How well do first-principles methods describe MoP3O9 (Cc)?

### Volume
| source | value | notes |
|---|---|---|
| r²SCAN+U | 13.12 Å³/atom | calculated |
| measured | 12.89 Å³/atom | diffraction |